Calculations on neutral V_Mo (site 4 of 4) in Mo₆NbTi (Amm2) (32-atom supercell) with OFR2 yield a mean density of states in a window of roughly ±0.4 eV centred on EF of 0.742 states/eV per atom.
In experiments on CoFe0.5Al0.5 (Pm-3m), the ordered moment is 2.68 μB (film, 10 nm, for Fe, 300 K, XMCD sum rules). Calculations on full-Heusler AlFeCo₂ with DFT-LDA yield a mean density of states in a window of roughly ±0.4 eV centred on EF of 0.703 states/eV per atom, a degree of spin polarisation around EF of -35.91 % and a largest on-site spin moment of 2.596 μB.
With r2SCAN+SOC, we obtain for Hg substituting for Pd in Ti3Pd (Pm-3n) (1 in 8) a mean density of states in a window of roughly ±0.4 eV centred on EF of 1.208 states/eV per atom.
Calculations on neutral V_Al (8-fold site) in Al₄CuCoTi₂ (R3̄m) (32-atom supercell) with HSE06 hybrid DFT yield a mean density of states in a window of roughly ±0.4 eV centred on EF of 0.287 states/eV per atom, a degree of spin polarisation around EF of 23.29 %, a M_tot per cell of 10.33 μB and a largest on-site spin moment of 1.785 μB.
With vdW-DF-C09, we obtain for neutral V_Hf (5-fold site) in SnHfS₃Te (Cm) (24-atom supercell) a mean density of states in a window of roughly ±0.4 eV centred on EF of 0.109 states/eV per atom.
With HISS, we obtain for Al_Ge in Pd₆Ge₂As (P31m) (1 of 12 replaced) (remark: doubtful) a mean density of states in a window of roughly ±0.4 eV centred on EF of 0.176 states/eV per atom.
With HSE06 hybrid DFT, we obtain for Bi₂Pt₇CaP₂ (I4/mmm) a mean density of states in a window of roughly ±0.4 eV centred on EF of 0.288 states/eV per atom.
With N12, we obtain for SnAlCuAg₂ (Fmm2) a mean density of states in a window of roughly ±0.4 eV centred on EF of 0.382 states/eV per atom.
Calculations on Sr substituting for Ca in CaPd2Sb (Pnma) (1 in 8) with HSE06 hybrid DFT yield a mean density of states in a window of roughly ±0.4 eV centred on EF of 0.223 states/eV per atom.
With DFT (PBEsol), we obtain for neutral V_Cu in CuCsF₃ (I4/mcm) (30-atom supercell) a mean density of states in a window of roughly ±0.4 eV centred on EF of 0.301 states/eV per atom.
Calculations on neutral Zn_Y in ZnPt₂Y (P4/mmm) (32-atom supercell) with r2SCAN meta-GGA yield a mean density of states in a window of roughly ±0.4 eV centred on EF of 0.255 states/eV per atom.
With DFT-LDA, we obtain for Ba_Sr in SnPt₃Sr₂ (R3̄m) (1 of 8 replaced) a mean density of states in a window of roughly ±0.4 eV centred on EF of 0.456 states/eV per atom.
Experiment gives Co2B (I4/mcm) an ordered moment of 0.76 μB (tetragonal I4/mcm, for Co, magnetization). With HISS, we obtain for Co₂B (I4/mcm) a mean density of states in a window of roughly ±0.4 eV centred on EF of 0.218 states/eV per atom, a degree of spin polarisation around EF of -24.10 % and a largest on-site spin moment of 1.669 μB.
Calculations on Se_P in ordered ScP₀.₅As₀.₅ (R3̄m) (1 of 13 replaced) with r2SCAN meta-GGA yield a mean density of states in a window of roughly ±0.4 eV centred on EF of 0.124 states/eV per atom.
With DFT-LDA, we obtain for Pb_Cu (site 1 of 2) in enargite-type Cu₃SbS₄ (1 of 12 replaced) a mean density of states in a window of roughly ±0.4 eV centred on EF of 0.387 states/eV per atom.
Calculations on neutral V_Te (site 2 of 3) in a sheet of ordered MoSe₀.₅Te₁.₅ (36-atom supercell) with HSE12 yield a mean density of states in a window of roughly ±0.4 eV centred on EF of 0.117 states/eV per atom.
With rev-vdW-DF2, we obtain for Al_Mg (14-fold site) in Sn₂Mg₆Ba (P4/mmm) (1 of 24 replaced) a mean density of states in a window of roughly ±0.4 eV centred on EF of 0.321 states/eV per atom.
Calculations on Pt_Ni (6-fold site) in Ni₇CaSr₂B₂ (C2/m) (1 of 21 replaced) with r2SCAN meta-GGA yield a mean density of states in a window of roughly ±0.4 eV centred on EF of 0.347 states/eV per atom.
With r2SCAN meta-GGA, we obtain for W4C3 (I4/mmm) a mean density of states in a window of roughly ±0.4 eV centred on EF of 0.381 states/eV per atom.
With SG4, we obtain for Al_B in Mo₂TaB₂ (P4/mbm) (1 of 12 replaced) a mean density of states in a window of roughly ±0.4 eV centred on EF of 0.438 states/eV per atom.
Calculations on Co₈Pt (I4/mmm) with r2SCAN meta-GGA yield a mean density of states in a window of roughly ±0.4 eV centred on EF of 0.819 states/eV per atom, a degree of spin polarisation around EF of -69.79 % and a largest on-site spin moment of 1.900 μB.
Calculations on NbFePd14 (P4/mmm) with BEEF-vdW yield a mean density of states in a window of roughly ±0.4 eV centred on EF of 1.018 states/eV per atom, a degree of spin polarisation around EF of -12.58 % and a largest on-site spin moment of 3.239 μB.
With BLYP, we obtain for Y₅As₃ (P6₃/mcm) a mean density of states in a window of roughly ±0.4 eV centred on EF of 0.730 states/eV per atom.
Calculations on CdYb (Pm3̄m) with r2SCAN-L yield a mean density of states in a window of roughly ±0.4 eV centred on EF of 0.583 states/eV per atom.
With DFT (PBEsol), we obtain for Mn substituting for Y (17-fold site) in YSi3 (I4/mmm) (1 in 8) a mean density of states in a window of roughly ±0.4 eV centred on EF of 0.408 states/eV per atom, a degree of spin polarisation around EF of -6.13 %, a M_tot per cell of 3.105 μB and a largest on-site spin moment of 3.133 μB.
With DFT-LDA, we obtain for neutral Pd_In in InPd₃Ba₂ (R3̄m) (24-atom supercell) a mean density of states in a window of roughly ±0.4 eV centred on EF of 0.439 states/eV per atom.
With DFT (PBEsol), we obtain for Re_Mn in Pd₆MnCr (P4/mmm) (1 of 4 replaced) a mean density of states in a window of roughly ±0.4 eV centred on EF of 1.041 states/eV per atom, a degree of spin polarisation around EF of 43.83 %, a M_tot per cell of 23.84 μB and a largest on-site spin moment of 3.937 μB.
Calculations on Ni₂MnMgN (P4/mmm) with vdW-DF2 yield a mean density of states in a window of roughly ±0.4 eV centred on EF of 0.794 states/eV per atom, a degree of spin polarisation around EF of -8.18 % and a largest on-site spin moment of 2.024 μB.
With DFT (PBEsol), we obtain for a neutral Ru vacancy in RuIr3Co3 (P63/m) (28-atom cell) a mean density of states in a window of roughly ±0.4 eV centred on EF of 1.385 states/eV per atom, a degree of spin polarisation around EF of 2.96 % and a largest on-site spin moment of 1.174 μB.
Calculations on neutral Al_Pt (next to 1 Al, 2 Ge, 4 Pt and 4 Sc) in AlPt₄Sc₂Ge (Amm2) (24-atom supercell) with DFT (PBEsol) yield a mean density of states in a window of roughly ±0.4 eV centred on EF of 0.348 states/eV per atom.
Calculations on W_Nb (12-fold site) in Nb₅Se₄ (I4/m) (1 of 15 replaced) with HSE06 hybrid DFT (remark: doubtful: the average over energy may be far from the value at the Fermi level itself, and can even change the other way) yield a mean density of states in a window of roughly ±0.4 eV centred on EF of 0.404 states/eV per atom.
With DFT (PBEsol), we obtain for NiCo₃Ti₂Si₃Ge (P1) a mean density of states in a window of roughly ±0.4 eV centred on EF of 0.712 states/eV per atom and a mixing enthalpy with respect to C222 Ti₂Co₃NiSi₄ and C222 Ti₂Co₃NiGe₄ of 1.318 meV atom⁻¹.